Calculated properties

compound; symmetry; system; functional; remark; result; experimental value
chalcopyrite magnesium silicon arsenide; -; Pt substituting for Si (Pt_Si), 1/16 substitution; r2SCAN; doubtful; computed maximum bandgap in the neighbourhood of the Fermi energy 0.479 eV; undoped MgSiAs2 (I-42d): optical gap = 1.83 eV (at an unstated temperature)
MgAu4CuAl2; R-3m, rhombohedral; -; EAM (force field); -; volume per atom 17.1 Å^3/atom; -
SrCaInN; Cmcm, orthorhombic; (001)-oriented surface, d_slab = 7.4 Å; HSE06; -; electron work function 3.11 eV; -
InRuCo2C; Cmmm, orthorhombic; -; PBEsol+DMFT; -; "largest paramagnetic-state d-shell local moment at long times 0.417 Bohr magnetons; maximum instantaneous local moment of a d shell 1.495 Bohr magnetons; m*/m_band 1.818"; -
SrCaAuAl; Amm2, orthorhombic; -; r2SCAN+SOC; -; N(E) within ~0.4 eV of E_F 0.717 states/eV per atom; -
haradaite (SrVSi2O7); -; N substituting for O (N_O) (site 4 of 4), 1/28 substitution; r2SCAN+rVV10; -; "M_tot per cell 3 Bohr magnetons; maximum local spin moment 0.781 Bohr magnetons"; -
Cu8Ge; I4/mmm, tetragonal; (100)-oriented surface, d_slab = 15.3 Å; HSE12s; doubtful: it includes the strain energy of another functional's geometry; E_surf 1.31 J/m^2; -
CoAs2O6; P-31m; (10-11) surface, 9.1 Å film; EV93; not the ground state; magnetization M 0.33 μ_B/atom; -